DFT results

TiIr in Cmmm, +0.75% biaxial strain in the (001) plane
functional: HSE
volume: 14.9 Å³/atom
measured: unstrained TiIr (P4/mmm): volume 15.21 Å³/atom (diffraction)

γ-WO₃
functional: GGA-PBEsol
remark: doubtful: this method may have relaxed the cell to another structure than the given one
unit cell dimension c: 10.78 Å
β (conventional cell): 134.8 deg
shortest center-to-vertex distance in the W coordination polyhedron: 1.788 Å
longest W bond length in the first coordination shell: 2.072 Å
measured: a = 7.297, b = 7.528, c = 7.68 Å (monoclinic, powder, P21/n setting, XRD Rietveld refinement, on the paper's own axes)

InGaAl2N4 in R3m
functional: DFT-LDA
volume: 11.6 Å³/atom

InGeSb₂ in R3̄m, No. 166
functional: GGA-PBEsol
lowest ω_opt(Γ) (< 0 if imaginary): 91.09 cm⁻¹

CaPbCdO₂Br₂ in Cm, No. 8
functional: GGA-PBEsol
CBM effective mass: 0.65 m₀

In6NP2As3 in P3m1, +2% biaxial strain in the (0001) plane
functional: PET-OMAD-S (machine-learned potential)
volume: 25.7 Å³/atom

1T-MnSe₂ in P3̄m1, No. 164
functional: rVV10
net spin moment: 0.96 μB/atom
measured: MnSe2 (P-3m1): saturation moment per atom 1.3 μB (monolayer, film, approximate, MBE-grown on GaSe-seeded GaAs)

InGaPSb in P3m1, on the lattice of InGaAsSb
functional: r²SCAN
electronic DOS in a window of about ±0.2 eV centered on the Fermi energy: 0.110 states/eV per atom

Al₆P₃AsSb₂ in P3m1, No. 156
functional: GGA-PBEsol
elastic stiffness coefficient c33: 139.5 GPa
elastic stiffness coefficient c44: 32.08 GPa
Poisson's ratio from the Hill-averaged bulk and shear moduli: 0.273
empirical-model Hv: 5.651 GPa
longitudinal wave speed c_L in a polycrystal: 5.963 km s⁻¹
shear sound speed (polycrystalline): 3.333 km s⁻¹

Sr2ScAlO6 in Fm-3m
functional: MACE-MPA-0 (machine-learned potential)
remark: without LO-TO splitting
highest Γ-point phonon frequency: 665 cm⁻¹

HfTi₂S₆ in P3̄1m, No. 162
functional: rVV10
computed band gap: 0.24 eV

Ca₂NiN₂ in C2/m, No. 12
functional: PBEsol+DMFT
largest screened d-shell local moment in the paramagnetic phase: 0.052 Bohr magnetons
largest unscreened (instantaneous) d-shell local moment: 1.042 Bohr magnetons